Calculated properties

We ran DFT-r2SCAN on orthorhombic LaSBr (Pbca, orthorhombic) and found that its volume is 29.8 Å³ per atom.
When tetragonal LiNiNbO₄ (P4₃22, tetragonal) is calculated with r2SCAN+U, the volume is 10.8 Å³ per atom.
When trigonal Lu₂O₂S (P3̄m1, trigonal) is calculated with r2SCAN+rVV10, the volume is 15.3 Å³ per atom.
We ran DFT-r2SCAN on tetragonal NaZn₁₁ (I4₁/amd, tetragonal) and found that its volume is 15.6 Å³ per atom.
When Ta2VSe6 (C2/m) (no spin) is calculated with r2SCAN+rVV10, the volume is 22.0 Å³ per atom.
We ran DFT-r2SCAN on rhombohedral WBe₃ (R3̄m, rhombohedral) and found that its volume is 9.6 Å³ per atom.
We ran DFT-r2SCAN on Ba3ZnNb2O9 (Cmmm) and found that its volume is 13.9 Å³ per atom.
When brownmillerite-type Sr₂MnGaO₅ is calculated with DFT-r2SCAN, the volume is 13.3 Å³ per atom. Experiment gives Sr2MnGaO5 (Ima2) a volume of 13.46 Å³/atom (diffraction).
We ran DFT-r2SCAN on orthorhombic LiZnCl₃ (Cmc2₁, orthorhombic) and found that its volume is 22.5 Å³ per atom.
When La3Ag4Sn4 (Immm) is calculated with DFT-r2SCAN, the volume is 25.4 Å³ per atom.
We ran HSE06+D3 on triclinic Bi₃SbO₇ (P1̄, triclinic) and found that its volume is 14.4 Å³ per atom. Measurements on it find a volume of 14.88 Å³/atom (diffraction).
We ran r2SCAN+rVV10 on La₄Ga₂O₉ cuspidine and found that its volume is 16.2 Å³ per atom. Experimentally, it has a volume of 16.34 Å³/atom (diffraction).